1. Cs$_{2}$MgPb (Cmcm, orthorhombic): MACE-MPA-0 (machine-learned potential) bulk modulus 12 GPa
2. Rb$_{2}$ZnSnTe$_{4}$ (I$\bar{4}$2m, tetragonal): SevenNet-l3i5 (machine-learned potential) volume 37.2 Å³/atom
3. B19 VPt (Pmma), +2.4% uniaxial strain along [100]: DFT (LDA) volume 13.7 Å³/atom [experimental value: unstrained VPt (P4/mmm): volume 14.08 Å³/atom (diffraction)]
4. Ni$_{7}$PtAl$_{4}$ (Pm, monoclinic): hybrid DFT (HSE06) formation energy -0.59 eV/atom
5. ScTiNi (Pnma, orthorhombic): DFT (r2SCAN) volume 16.7 Å³/atom
6. LaZrNO$_{2}$ (Pmma, orthorhombic): LAK electron effective mass 0.58 m_e
7. K$_{2}$NaSbO$_{4}$ (I$\bar{4}$, tetragonal): DFT (r2SCAN) electron effective mass 0.48 m_e
8. Pd$_{2}$CoIn (P4/mmm, tetragonal): MACE-MPA-0 (machine-learned potential) elastic constant C44 78.96 GPa, Poisson's ratio (Hill average) 0.320, longitudinal speed of sound in a polycrystal 4.468 km/s, transverse speed of sound in a polycrystal 2.297 km/s, elastic Debye temperature 306.0 K
9. Nb$_{10}$Si$_{7}$ (P$\bar{3}$1m, trigonal): TM density of states within about 0.4 eV of the Fermi level 0.479 states/eV per atom
10. CuPbF$_{6}$ (P$\bar{3}$1c, trigonal): DFT-PBEsol magnetic moment 0.12 μB/atom
11. As$_{2}$OS$_{2}$ (C2/m, monoclinic): OFR2 (remark: doubtful: it includes the strain energy of another functional's geometry) formation energy -0.43 eV/atom
12. NiB$_{4}$ (R$\bar{3}$m, rhombohedral), -0.8% biaxial strain in the (0001) plane: PBEsol+DMFT largest lasting moment of a d shell in the paramagnet 0.003 μB, largest instantaneous moment of a d shell 1.049 μB, mass enhancement of the quasiparticles 1.059
13. KTlRuF6 (F-43m): WC calculated band gap 0.00 eV
14. In$_{5}$GaAlN$_{7}$ (R3m, rhombohedral): DFT (r2SCAN) electron effective mass 0.13 m_e
15. FeAl$_{5}$ (P$\bar{6}$2m, hexagonal), spins alternating (0001) planes: DFT (r2SCAN) density of states within about 0.4 eV of the Fermi level 0.444 states/eV per atom, largest spin moment on one atom 1.745 μB, energy relative to the ferromagnetic start 7.77 meV per Fe atom
16. CoNiAg2Al6 (Amm2): hybrid DFT (HSE06) density of states within about 0.2 eV of the Fermi level 0.187 states/eV per atom
17. LaAsO$_{4}$ (I4$_{1}$/amd, tetragonal), -2% biaxial strain in the (001) plane: HSEsol calculated smallest direct gap 6.079 eV
18. LiTaO2 (P-6m2): MVS density of states within about 0.4 eV of the Fermi level 0.450 states/eV per atom
19. BaCo3Cu2 (P6/mmm): DFT (r2SCAN) elastic constant C13 52.61 GPa, elastic constant C33 161.4 GPa, elastic constant C44 32.74 GPa, largest spin moment on one atom 1.758 μB, Poisson's ratio (Hill average) 0.346, longitudinal speed of sound in a polycrystal 4.114 km/s
20. BaZrGeO$_{5}$ (C2/c, monoclinic): MACE-MPA-0 (machine-learned potential) lowest optical phonon at the zone centre (negative if imaginary) 51.46 cm⁻¹
21. NaTaI6 (C2/m): HSE06+D3 volume 41.1 Å³/atom
22. CsRb$_{3}$P$_{2}$Br$_{10}$ (Pmm2, orthorhombic): DFT-PBEsol hole mass (harmonic mean over directions) 1.699 m_e, shear modulus (Hill average) 6.29 GPa, Young's modulus (Hill average) 15.89 GPa, Poisson's ratio (Hill average) 0.262, longitudinal speed of sound in a polycrystal 2.300 km/s
23. TiPbC$_{2}$ (P3m1, trigonal): DFT (LDA) (remark: doubtful: it includes the strain energy of another functional's geometry) formation energy 0.72 eV/atom
24. C$_{6}$H$_{3}$F$_{3}$ (C2/c, monoclinic), at 4.5 GPa: HSE06+D3(BJ) calculated smallest direct gap 5.417 eV